Simulation summary

## MnRh3Pt (space group P21/m)
PET-OMat-S (machine-learned potential) results
remark: not the ground state
Voigt–Reuss–Hill shear modulus: 124.8 GPa
VRH-averaged elastic modulus E: 302.9 GPa
Poisson's ratio from the Hill-averaged bulk and shear moduli: 0.213
longitudinal wave velocity of the polycrystalline aggregate: 5.045 km/s
polycrystalline transverse sound velocity: 3.046 km/s
ΘD (elastic): 418.1 K

## rhombohedral TlVF₂ (space group R3̄m, no. 166)
CHGNet 0.3.0 (machine-learned potential) results
Voigt–Reuss–Hill shear modulus: 7.47 GPa
VRH-averaged elastic modulus E: 20.24 GPa
elastic stiffness constant C11: 87.27 GPa
elastic stiffness constant C12: 36.59 GPa
elastic stiffness constant C13: 9.74 GPa
elastic stiffness constant C33: 13.36 GPa

## cubic KTO
SevenNet-l3i5 (machine-learned potential) results
Voigt–Reuss–Hill shear modulus: 113.7 GPa
VRH-averaged elastic modulus E: 283.1 GPa
elastic stiffness constant C11: 409.2 GPa
elastic stiffness constant C12: 73.03 GPa
elastic stiffness constant C44: 87.06 GPa
Poisson's ratio from the Hill-averaged bulk and shear moduli: 0.245
measured: shear modulus = 124 GPa, Young's modulus = 316 GPa, C11 = 434.4 GPa (cubic perovskite, single crystal, Brillouin scattering), C12 = 103 GPa (cubic, single crystal, 298 K), C44 = 109 GPa (cubic, single crystal, 298 K), Poisson's ratio = 0.27

## Ga4Se3S (space group Cm)
r2SCAN+D3(BJ) results
Voigt–Reuss–Hill shear modulus: 20.33 GPa
VRH-averaged elastic modulus E: 50.32 GPa
energy of mixing ΔE_mix (reference states: GaSe and GaS, both in space group R3m): 5.463 meV per atom
Poisson's ratio from the Hill-averaged bulk and shear moduli: 0.237

## rhombohedral SnAg₅ (space group R32, no. 155)
PET-MAD-S 1.6 (machine-learned potential) results
Voigt–Reuss–Hill shear modulus: 24.81 GPa
VRH-averaged elastic modulus E: 67.81 GPa
elastic stiffness constant C11: 117.2 GPa
elastic stiffness constant C12: 77.76 GPa
elastic stiffness constant C13: 59.23 GPa
elastic stiffness constant C33: 135.3 GPa

## monoclinic Si₂GeO₆ (space group Cm, no. 8)
r²SCAN results
Voigt–Reuss–Hill shear modulus: 138.5 GPa
VRH-averaged elastic modulus E: 347.6 GPa
energy of mixing ΔE_mix (reference states: GeO₂ and SiO₂, both in space group C2/m): 25.03 meV per atom
Poisson's ratio from the Hill-averaged bulk and shear moduli: 0.255
longitudinal wave velocity of the polycrystalline aggregate: 9.381 km/s
polycrystalline transverse sound velocity: 5.383 km/s

## hexagonal Ir₅Y (space group P6/mmm, no. 191)
MACE-MPA-0 (machine-learned potential) results
Voigt–Reuss–Hill shear modulus: 84.25 GPa
VRH-averaged elastic modulus E: 226.2 GPa
elastic stiffness constant C11: 329.1 GPa
elastic stiffness constant C12: 193.6 GPa
elastic stiffness constant C13: 164.9 GPa
elastic stiffness constant C33: 460.8 GPa

## monoclinic Co₈FeWVTi (space group Cm, no. 8)
PET-OMat-S (machine-learned potential) results
Voigt–Reuss–Hill shear modulus: 110.8 GPa
VRH-averaged elastic modulus E: 276.0 GPa
max. Γ phonon freq. (computed cell): 291.4 cm^-1
energy of mixing ΔE_mix (reference states: TiVWCo₉ and TiVWFe₉, both in space group R3m): 0.783 meV per atom
Poisson's ratio from the Hill-averaged bulk and shear moduli: 0.246
longitudinal wave velocity of the polycrystalline aggregate: 5.772 km/s

## monoclinic Ni₅Pt₄ (space group C2/m, no. 12)
SevenNet-l3i5 (machine-learned potential) results
Voigt–Reuss–Hill shear modulus: 67.80 GPa
VRH-averaged elastic modulus E: 184.6 GPa
Poisson's ratio from the Hill-averaged bulk and shear moduli: 0.362
longitudinal wave velocity of the polycrystalline aggregate: 4.563 km/s
polycrystalline transverse sound velocity: 2.125 km/s
ΘD (elastic): 301.5 K

## ZnGa2PoTe3 (space group Cm)
PET-MAD-S 1.6 (machine-learned potential) results
Voigt–Reuss–Hill shear modulus: 21.23 GPa
VRH-averaged elastic modulus E: 52.69 GPa
max. Γ phonon freq. (computed cell): 219.1 cm^-1
energy of mixing ΔE_mix (reference states: ZnGa₂Po₄ and ZnGa₂Te₄, both in space group Fmm2): 8.058 meV per atom
Poisson's ratio from the Hill-averaged bulk and shear moduli: 0.241
longitudinal wave velocity of the polycrystalline aggregate: 3.200 km/s

## Bi2YInO6 (space group Pc)
MACE-MPA-0 (machine-learned potential) results
Voigt–Reuss–Hill shear modulus: 39.45 GPa
VRH-averaged elastic modulus E: 100.8 GPa
max. Γ phonon freq. (computed cell): 526.5 cm^-1
energy of mixing ΔE_mix (reference states: BiInO₃ and BiYO₃, both in space group Pna21): 8.183 meV per atom
Poisson's ratio from the Hill-averaged bulk and shear moduli: 0.278
longitudinal wave velocity of the polycrystalline aggregate: 4.045 km/s

## Al4Se4TeS (space group Pmm2)
PET-OMat-S+D3(BJ) (machine-learned potential) results
Voigt–Reuss–Hill shear modulus: 19.57 GPa
VRH-averaged elastic modulus E: 47.35 GPa
max. Γ phonon freq. (computed cell): 475.5 cm^-1
Poisson's ratio from the Hill-averaged bulk and shear moduli: 0.210
longitudinal wave velocity of the polycrystalline aggregate: 3.853 km/s
polycrystalline transverse sound velocity: 2.336 km/s

## Cs2KHSe2O8 (space group C2/m)
MACE-MPA-0 (machine-learned potential) results
Voigt–Reuss–Hill shear modulus: 7.92 GPa
VRH-averaged elastic modulus E: 20.56 GPa
max. Γ phonon freq. (computed cell): 1547 cm^-1
Poisson's ratio from the Hill-averaged bulk and shear moduli: 0.298
longitudinal wave velocity of the polycrystalline aggregate: 2.765 km/s
polycrystalline transverse sound velocity: 1.484 km/s

## Mg2HfGa5 (space group I4/mmm)
PET-OMAD-S (machine-learned potential) results
Voigt–Reuss–Hill shear modulus: 32.94 GPa
VRH-averaged elastic modulus E: 85.11 GPa
elastic stiffness constant C11: 116.8 GPa
elastic stiffness constant C12: 46.63 GPa
elastic stiffness constant C13: 36.76 GPa
elastic stiffness constant C33: 140.1 GPa

## Cs4K4Te3Se (space group I4mm)
GGA-PBEsol results
Voigt–Reuss–Hill shear modulus: 5.67 GPa
VRH-averaged elastic modulus E: 14.98 GPa
max. Γ phonon freq. (computed cell): 147.7 cm^-1
energy of mixing ΔE_mix (reference states: CsKSe and CsKTe, both in space group P4/nmm): 5.396 meV per atom
Poisson's ratio from the Hill-averaged bulk and shear moduli: 0.321
longitudinal wave velocity of the polycrystalline aggregate: 2.430 km/s

## Rb2Na2Mg3CdBi4 (space group Fmm2)
PET-MAD-S 1.6 (machine-learned potential) results
Voigt–Reuss–Hill shear modulus: 11.16 GPa
VRH-averaged elastic modulus E: 27.99 GPa
max. Γ phonon freq. (computed cell): 267.9 cm^-1
energy of mixing ΔE_mix (reference states: RbNaMg₂Bi₂ and RbNaCd₂Bi₂, both in space group P4mm): -3.723 meV per atom
Poisson's ratio from the Hill-averaged bulk and shear moduli: 0.254
longitudinal wave velocity of the polycrystalline aggregate: 2.580 km/s

## NaCl-type gallium(III) arsenide
GFN1-xTB (tight binding) results
Voigt–Reuss–Hill shear modulus: 23.52 GPa
VRH-averaged elastic modulus E: 63.47 GPa
elastic stiffness constant C11: 131.1 GPa
elastic stiffness constant C12: 39.70 GPa
elastic stiffness constant C44: 14.57 GPa
Poisson's ratio from the Hill-averaged bulk and shear moduli: 0.349
measured: GaAs (F-43m): Young's modulus = 116 GPa, Poisson's ratio = 0.24; GaAs (phase not stated): shear modulus = 46.6 GPa (isotropic average)

## orthorhombic NiCdF₄ (space group Cmmm, no. 65)
GGA-PBEsol results
Voigt–Reuss–Hill shear modulus: 26.61 GPa
VRH-averaged elastic modulus E: 73.47 GPa
highest spin magnetic moment among all atomic sites: 1.674 μB
Poisson's ratio from the Hill-averaged bulk and shear moduli: 0.381
longitudinal wave velocity of the polycrystalline aggregate: 5.126 km/s
polycrystalline transverse sound velocity: 2.250 km/s

## tetragonal Al₃Cu₄W (space group P4/mmm, no. 123)
PET-OMat-S (machine-learned potential) results
remark: doubtful: it relaxed to a cell whose proportions differ from the given one's by over 8%
Voigt–Reuss–Hill shear modulus: 46.62 GPa
VRH-averaged elastic modulus E: 125.7 GPa
elastic stiffness constant C11: 216.2 GPa
elastic stiffness constant C12: 100.8 GPa
elastic stiffness constant C13: 129.9 GPa
elastic stiffness constant C33: 134.2 GPa

## orthorhombic SnAu₄Ag₄ (space group Imm2, no. 44)
SevenNet-l3i5 (machine-learned potential) results
Voigt–Reuss–Hill shear modulus: 10.71 GPa
VRH-averaged elastic modulus E: 31.01 GPa
max. Γ phonon freq. (computed cell): 123.1 cm^-1
energy of mixing ΔE_mix (reference states: Au₈Sn and Ag₈Sn, both in space group I4/mmm): -36.23 meV per atom
Poisson's ratio from the Hill-averaged bulk and shear moduli: 0.448
longitudinal wave velocity of the polycrystalline aggregate: 2.925 km/s

## rhombohedral NbRbCl₆ (space group R3̄m, no. 166)
PET-MAD-S 1.6 (machine-learned potential) results
Voigt–Reuss–Hill shear modulus: 5.36 GPa
VRH-averaged elastic modulus E: 14.08 GPa
elastic stiffness constant C11: 16.71 GPa
elastic stiffness constant C12: 10.85 GPa
elastic stiffness constant C13: 7.06 GPa
elastic stiffness constant C33: 32.13 GPa

## triclinic Rh₂IrS₈ (space group P1̄, no. 2)
PET-MAD-S 1.6 (machine-learned potential) results
Voigt–Reuss–Hill shear modulus: 61.36 GPa
VRH-averaged elastic modulus E: 152.9 GPa
max. Γ phonon freq. (computed cell): 431.1 cm^-1
energy of mixing ΔE_mix (reference states: Ir₃S₈ and Rh₃S₈, both in space group R3̄): 3.618 meV per atom
Poisson's ratio from the Hill-averaged bulk and shear moduli: 0.246
longitudinal wave velocity of the polycrystalline aggregate: 5.535 km/s

## orthorhombic AgCuNa₄Cl₆ (space group Cmmm, no. 65)
GGA-PBEsol results
Voigt–Reuss–Hill shear modulus: 13.88 GPa
VRH-averaged elastic modulus E: 36.17 GPa
max. Γ phonon freq. (computed cell): 250.0 cm^-1
Poisson's ratio from the Hill-averaged bulk and shear moduli: 0.303
longitudinal wave velocity of the polycrystalline aggregate: 3.910 km/s
polycrystalline transverse sound velocity: 2.079 km/s

## cubic ordered Mg₀.₇₅Cd₀.₂₅Te (space group Pm3̄m, no. 221)
PET-OMat-S (machine-learned potential) results
Voigt–Reuss–Hill shear modulus: 28.36 GPa
VRH-averaged elastic modulus E: 70.18 GPa
max. Γ phonon freq. (computed cell): 149.0 cm^-1
energy of mixing ΔE_mix (reference states: CdTe and MgTe, both in space group Fm3̄m): 10.58 meV per atom
Poisson's ratio from the Hill-averaged bulk and shear moduli: 0.237
longitudinal wave velocity of the polycrystalline aggregate: 3.948 km/s